Calculated properties

Formula, Symmetry, Case, Method, Remark, Result, lab value
CoAuCu2Sn4, P3m1, "In substituting for Sn (next to 3 Co and 3 Cu), 25% In", r²SCAN, -, N(E) within ~0.4 eV of EF 0.532 states/eV per atom, -
LiPd, "P-6m2, hexagonal", -, GGA-PBEsol, -, N(E) within ~0.4 eV of EF 0.319 states/eV per atom, -
Ta2NbC3, P-6m2, -, LDA, -, N(E) within ~0.4 eV of EF 0.435 states/eV per atom, -
NaMnP, "P4/nmm, tetragonal", -, GGA-PBE, -, N(E) within ~0.4 eV of EF 0.549 states/eV per atom; spin polarisation in the vicinity of the Fermi level -25.85 %; largest atomic spin magnetic moment 1.710 μ_B, "ordered moment 3.63 μB (for Mn, at 15 K, by neutron diffraction)"
VNbAs2Br2, -, isolated sheet, optB86b-vdW, -, N(E) within ~0.4 eV of EF 0.680 states/eV per atom; spin polarisation in the vicinity of the Fermi level -8.81 %; largest atomic spin magnetic moment 0.662 μ_B, -
K2AgBi, Cmcm, -, PW91, -, harmonic average of the effective mass of holes over crystal directions 1.296 m_0, -
beta-indium monoselenide, -, "neutral antisite indium on the selenium sublattice, supercell size: 32 atoms", PBE+D3(BJ), -, mean outward displacement of first-shell atoms from the defect site -0.066 angstrom; maximum change in position of a host atom 0.113 angstrom, -
InGaTe2, R-3m, "Cd substituting for In, 1 in 7", optB88-vdW, doubtful: it includes the strain energy of another functional's geometry, substitution energy E_sub -0.01 eV, -
MnBi2Se2Te2, "R3m, rhombohedral", "isolated sheet, 2L", vdW-DF, doubtful, electron affinity (EA) 3.70 eV, -
NaMoO2, "R-3m, rhombohedral", "(11-20) facet, 7.1 Å thick film", GGA-PBEsol, -, N(E) within ~0.2 eV of EF 0.239 states/eV per atom, -
beta-Ge3N4, P63/m, "(0001) surface, 7.7 Å film", HSE06@PBE, -, calculated energy band gap 1.95 eV, -
InAl2N2P, "P3m1, trigonal", "(11-20) facet, 3.5 Å thick film", r²SCAN, -, mean NN distance 1.915 angstrom; separation of the film's two opposite outermost atomic planes 2.660 angstrom; minimum nearest-neighbour distance 1.786 angstrom, -
bcc iron, -, "(110) facet, 11.8 Å thick film", r²SCAN, -, N(E) within ~0.2 eV of EF 0.813 states/eV per atom; spin polarisation in the vicinity of the Fermi level -65.94 %; largest atomic spin magnetic moment 2.816 μ_B, -
CrNbS4, "Cm, monoclinic", -, PBE+D3(BJ), -, "length of lattice vector a 11.70 angstrom; b-axis lattice constant 3.186 angstrom; c-axis lattice parameter 5.494 angstrom; crystal density 4.484 g/cc; mean NN distance 2.335 angstrom; ∠(a, c) of the conventional cell 99.05 °", -
ordered Sc0.5In0.5N, "P4/mmm, tetragonal", "(110) facet, 9.0 Å thick film", HSE, -, calculated energy band gap 1.09 eV, -
GaAl2As3, I-4m2, "(100) surface, 4.0 Å film", GGA-PBEsol, -, γ_surf 0.64 J/m², -